According to PW91, LaPb2 (P6/mmm) has a DOS within ~0.2 eV of EF of 0.728 states/eV per atom.
According to PBE, L10 PdZn (P4/mmm) has a DOS within ~0.2 eV of EF of 0.219 states/eV per atom, a mean Fermi speed of 11.18 10⁵ m/s, a Voigt–Reuss–Hill shear modulus of 50.60 GPa, a Young's modulus (Voigt–Reuss–Hill average) of 135.6 GPa, an elastic stiffness constant C11 of 215.4 GPa and an elastic stiffness constant C12 of 86.80 GPa.
According to PBE+SOC, ordered Sn₁.₅Ge₀.₅C (P3m1) has a DOS within ~0.2 eV of EF of 0.213 states/eV per atom.
At the PBEsol level, AgMgAuSn (F-43m) shows a DOS within ~0.2 eV of EF of 0.307 states/eV per atom and a mean Fermi speed of 8.836 10⁵ m/s.
According to LDA, RuCo₂PtAl₄ (Cmmm) (-1.5% biaxial strain in (001), no Poisson relaxation) has a DOS within ~0.2 eV of EF of 0.333 states/eV per atom, an E(ε) − E(0) of 8.634 meV per atom and a direction-averaged in-plane stress σip (positive for tension) of -7.958 GPa.
At the r2SCAN+rVV10 level, Pt₂Co₂SiPd₃ (Pm) shows a DOS within ~0.2 eV of EF of 0.611 states/eV per atom, a spin polarization P close to the Fermi level of -42.99 % and a maximum spin magnetic moment on a single atom of 2.053 Bohr magnetons.
At the PBEsol level, barium manganese arsenide (I4/mmm) shows a DOS within ~0.2 eV of EF of 0.220 states/eV per atom and a maximum spin magnetic moment on a single atom of 3.075 Bohr magnetons. Experimentally, it has an ordered moment of 3.88 μB (tetragonal ThCr2Si2-type, for Mn, 10 K, neutron powder diffraction).
According to LDA, PbZnSe₂ (I4/mcm) (fixed PbZnTe₂ cell) (remark: doubtful) has a DOS within ~0.2 eV of EF of 0.077 states/eV per atom.
At the r2SCAN level, TiHfSi (P6₃/mmc) (-1.2% biaxial strain parallel to (0001)) (remark: doubtful) shows a DOS within ~0.2 eV of EF of 0.305 states/eV per atom.
According to PBE, a nanosheet of Re₃S₄Se₂ (fixed W₃S₄Se₂ cell) has a DOS within ~0.2 eV of EF of 0.336 states/eV per atom.
According to r2SCAN, GdRuNiSi₂ (I-4m2) (+1.5% uniaxial strain parallel to [001]) has a DOS within ~0.2 eV of EF of 0.425 states/eV per atom, a spin polarization P close to the Fermi level of 3.98 % and a maximum spin magnetic moment on a single atom of 6.837 Bohr magnetons.
According to rev-vdW-DF2, ZrTaTe₄ (P-3m1) (+0.75% uniaxial strain parallel to [11-20]) has a DOS within ~0.2 eV of EF of 0.569 states/eV per atom.
At the PBE level, CSi₇ (Amm2) (+1% strain along [010], no Poisson relaxation) shows a DOS within ~0.2 eV of EF of 0.092 states/eV per atom.
According to PBE, C₃Si₅ (Amm2) has a DOS within ~0.2 eV of EF of 0.243 states/eV per atom.
At the PBE level, TiVHg (I4mm) (fixed ScVHg cell) (remark: doubtful: the cells may be in different spin or electronic states, so their differences needn't come from the stated change) shows a DOS within ~0.2 eV of EF of 1.370 states/eV per atom and a mean Fermi speed of 1.943 10⁵ m/s.
According to PBE, B2 nickel monoaluminide (Pm-3m) (-2% uniaxial strain parallel to [111]) has a DOS within ~0.2 eV of EF of 0.418 states/eV per atom, a mean Fermi speed of 7.012 10⁵ m/s, an E(ε) − E(0) of 4.784 meV per atom and a tension-positive uniaxial stress of -6.348 GPa.
At the rev-vdW-DF2 level, GaBNSb (P3m1) shows a DOS within ~0.2 eV of EF of 0.340 states/eV per atom.
According to rSCAN, Co₃Pt₂Ni₃ (P-4m2) (-1.6% biaxial strain parallel to (001)) has a DOS within ~0.2 eV of EF of 0.795 states/eV per atom, a spin polarization P close to the Fermi level of -61.18 % and a maximum spin magnetic moment on a single atom of 2.079 Bohr magnetons.
According to LDA, TiMoS₄ (P-6m2) (+1.5% strain along [1-100], no Poisson relaxation) (remark: doubtful: the average over energy may be far from the value at the Fermi level itself, and can even change the other way) has a DOS within ~0.2 eV of EF of 0.237 states/eV per atom.
At the PBEsol level, CrCdSTe (P3m1) (fixed CrMnSTe cell) shows a DOS within ~0.2 eV of EF of 0.471 states/eV per atom, a mean Fermi speed of 2.082 10⁵ m/s, a spin polarization P close to the Fermi level of 29.48 % and a maximum spin magnetic moment on a single atom of 2.162 Bohr magnetons.
At the PBE level, alpha-manganese(II) sulfide (Fm-3m) (remark: not the ground state) shows a DOS within ~0.2 eV of EF of 0.526 states/eV per atom, a mean Fermi speed of 5.456 10⁵ m/s, a spin polarization P close to the Fermi level of -5.47 %, a maximum spin magnetic moment on a single atom of 4.078 Bohr magnetons and a mean ρ0 × λ over crystal directions of 10.85 10⁻¹⁶ Ω m². Experimentally, MnS (Fm-3m) has an ordered moment of 5 μB (α, for Mn, low temperature, neutron diffraction).
At the LDA level, ordered HfGe₀.₅Sn₀.₅ (P3m1) shows a DOS within ~0.2 eV of EF of 1.093 states/eV per atom.
According to WC, TaMoS2Te2 (P3m1) has a DOS within ~0.2 eV of EF of 0.583 states/eV per atom.
According to PBEsol, RuCoNiSi₆ (I4mm) (6 GPa) has a DOS within ~0.2 eV of EF of 0.341 states/eV per atom.
At the LDA level, Zr₂Ni (I4/mcm) (-1.2% biaxial strain parallel to (001)) shows a DOS within ~0.2 eV of EF of 0.933 states/eV per atom, an E(ε) − E(0) of 3.397 meV per atom and a direction-averaged in-plane stress σip (positive for tension) of -2.734 GPa.
According to optB86b-vdW, FeSi (P213) (on the lattice of RuSi) has a DOS within ~0.2 eV of EF of 0.925 states/eV per atom, a spin polarization P close to the Fermi level of -68.44 % and a maximum spin magnetic moment on a single atom of 1.135 Bohr magnetons.
At the PBE level, ordered Sn₀.₅Ge₀.₂Si₀.₃ (R3m) (+3% uniaxial strain parallel to [0001]) shows a DOS within ~0.2 eV of EF of 0.112 states/eV per atom, an E(ε) − E(0) of 6.511 meV per atom and a tension-positive uniaxial stress of 2.413 GPa.
According to PBE, Ni₂AlAs (Pmn2₁) has a DOS within ~0.2 eV of EF of 0.315 states/eV per atom.
According to r2SCAN+rVV10, copper(II) selenide (P4/nmm) has a DOS within ~0.2 eV of EF of 0.684 states/eV per atom and a mean Fermi speed of 4.644 10⁵ m/s.
According to r2SCAN+rVV10, FeNbAs₂Cl₂ (P-6m2) (+2% biaxial strain in (0001), no Poisson relaxation) has a DOS within ~0.2 eV of EF of 0.583 states/eV per atom, a spin polarization P close to the Fermi level of -19.77 % and a maximum spin magnetic moment on a single atom of 2.267 Bohr magnetons.
According to PBE+D3(BJ), TiPtTe₄ (P2/m) (6 GPa) has a DOS within ~0.2 eV of EF of 0.594 states/eV per atom, a maximum spin magnetic moment on a single atom of 0.065 Bohr magnetons and a spin polarization P close to the Fermi level of 9.15 %.
According to LDA (VWN), DyY (P-6m2) has a DOS within ~0.2 eV of EF of 6.584 states/eV per atom, a mean Fermi speed of 0.709 10⁵ m/s, a spin polarization P close to the Fermi level of -75.65 % and a maximum spin magnetic moment on a single atom of 4.711 Bohr magnetons.